compound  space group  case  measured  method  remark  result
InGa2P3  Imm2  at 1 GPa  -  GFN1-xTB (tight binding)  -  bulk modulus 77 GPa
wurtzite BP  P63mc  -  BP (F-43m): smallest direct gap 4.25 eV (film, photo- and electroreflectance)  rev-vdW-DF2  -  theoretical smallest direct gap 2.786 eV
SnSi2O6  C2  under biaxial strain of +2.4% in the (010) plane  -  GGA-PBE  -  theoretical band gap 3.18 eV
tetragonal PbTiO3  P4mm  -  -  PBE+U  doubtful: it includes the strain energy of another functional's geometry  energy relative to the Pm-3m structure -21.33 meV/atom